the bands' velocities (r²SCAN, with PBEsol's spin-orbit correction) predicts that rock-salt YSb in Fm-3m has a r2SCAN plasma energy including any spin-orbit correction of 2.05 eV.
HSE06+D3 gives hexagonal GaS a mean atomic volume of 20.9 Å³ per atom. In experiments on GaS (P63/mmc), the volume is 21.57 Å³/atom (diffraction).
r²SCAN+rVV10 gives BiCa<sub>2</sub> in No. 139 a mean atomic volume of 32.6 Å³ per atom. Measurements on it find a volume of 30.71 Å³/atom (diffraction).
r²SCAN gives the (103) surface of defect chalcopyrite ZnGa2Te4 in I-4 a surface formation energy of 0.40 J/m².